Computed values

Calculations on orthorhombic O3PbSn (Amm2) with GW (G0W0 from PBE) yield a calculated smallest direct gap of 3.151 eV. Experiment gives O3PbSn (Fd-3m) a band gap of 2.8 eV (powder, UV-vis diffuse reflectance).
With DFT (PBEsol), we obtain for rhombohedral BiFeO3 (R3c) (+2.25% biaxial strain in the (0001) plane, other dimensions held) a hole mass (harmonic mean over directions) of 3.715 m_e, a largest spin moment on one atom of 3.662 μB, an energy relative to the unstrained cell of 12.18 meV/atom and a mean in-plane stress, positive in tension of 7.205 GPa. In experiments on BiFeO3 (R3c), the ordered moment is 3.9 μB (for Fe, give or take 0.2, including the spin that spreads onto neighbouring oxygen, at 5 K, by inelastic neutron scattering, on a single crystal).